DFT results

formula  space group  case  measured  theory  theoretical band gap [eV]
thallium hexafluorophosphate (TlPF6)  Pa-3, No. 205  -  -  HSE06  7.55
Ca6La6ScGa12Hf6SbO48  R-3, No. 148  -  -  TASK  2.96
LuCu2Zn2P3  R-3m, No. 166  -  -  HSE06  0.00
Ni3Ge2  Pmma, No. 51  -  -  r²SCAN  0.00
Si13F42  Pm, No. 6  -  -  HSE06  3.14
La3SnO6  R-3, No. 148  -  -  HSE06  3.31
LaNb3O6  P6322, No. 182  -  -  HSE06  2.14
LaCrS3  Pnma, No. 62  -  -  HSE06  1.28
ZrSnO4  P2/c, No. 13  -  -  HSE06  5.25
Mg2PdH4  Pnma, No. 62  spin polarisation off  -  r²SCAN  1.27
HgZnAsI  Pna21  -  -  HSE06  2.71
Al2O3  C2/m  -  Al2O3 (R-3c): band gap = 8.8 eV  HSE06  5.59